Computed values

Formula & Symmetry & System & Method & Result & experimental value \\
\hline
Pd2TiTe2 & I-42d & - & r²SCAN+rVV10 & average volume per atom 23 Å3/atom & - \\
CsPd5TlTe2 & P4/mmm & pair: Te Tl & PET-MAD scaled to r²SCAN+rVV10, in a cluster expansion on structures that the potential relaxed and DFT didn't & energy of ordering from an MLFF-trained cluster expansion scaled to density functional theory 115 meV per atom & - \\
AgPH2Se2 & C2/m & - & r²SCAN & DOS effective mass of electrons mde 0.80 m_e; m*e along the lightest axis 0.33 m_e; electron effective mass in the heaviest direction 0.86 m_e; energy of the next band above the CBM at the same k-point, relative to the CBM 1.16 eV; hole density-of-states effective mass 1.90 m_e; mh* along the lightest direction 0.42 m_e & - \\
NbHSe2 & P63/mmc & - & r²SCAN & CBM effective mass 0.65 m_e & - \\
Rb2Hg3Se4 & Cm & - & r²SCAN+rVV10 & density ρ 6.74 g/cc; energy above the convex hull of competing phases 28 meV per atom; cohesion energy 2.32 eV per atom & - \\
Rb2SnTe5 & I4/mcm & - & r²SCAN+rVV10 & E_f -0.7 eV per atom & - \\
BaC6 & R-3m & - & GGA-PBEsol & isochoric thermal pressure coefficient γV at 300 K calculated with PBEsol 1.49 MPa/K & - \\
Ni11P5 & P1 & - & PET-OMAD & (∂P/∂T)_V at 300 K (MLIP) 5.30 MPa/K & - \\
Ag7Sn & Fm-3m & - & r²SCAN, at 300 K with vibrations & equilibrium volume at 300 K (r2SCAN + phonons) 18.35 Å3/atom & - \\
Ba2LuSbO6 & Fm-3m & - & r²SCAN & electronic dielectric permittivity εel (r2SCAN meta-GGA) 4.03 & - \\
aluminium nitride (AlN) & - & - & HSE & theoretical bandgap energy 5.6 eV & band gap = 5.9 eV (hexagonal, 293 K) \\
Na3Pb2La3Se8 & C222 & temperature: 300, doping: 18 & r²SCAN & Nv*K* (p = 10¹⁸ cm⁻³, T = 300 K) 3.9; peak thermoelectric power factor (PF) for holes at 300 K with a constant relaxation time of 10 fs 8.5 μW/(cm K²); doping-optimized p-type power factor along the most favorable axis at 300 K for a 10 fs scattering time 12.9 μW/(cm K²); p-type power factor anisotropy at 300 K (best-axis peak over worst-axis value at the same doping) 124.8 & - \\
Ag6S5 & P1 & - & r²SCAN & density ρ 4.58 g/cc; cohesion energy 2.88 eV per atom & - \\
NaSnN & P63mc & - & r²SCAN+rVV10 & average volume per atom 17 Å3/atom & volume = 17.44 Å³/atom (220 K, diffraction) \\
scheelite hafnium germanate & - & - & r²SCAN & high-frequency relative permittivity 4.34; frequency of the lowest-lying optic mode at the zone centre 144 cm^-1; top of the phonon spectrum at Γ with the LO–TO correction applied 830 cm^-1 & - \\
RaAc3Bi4 & Pm-3m & - & GGA-PBEsol & logarithmic average phonon frequency ω_log 6.6 meV; product λ⟨ω²⟩ of EPC constant and mean square phonon frequency 20 meV² & - \\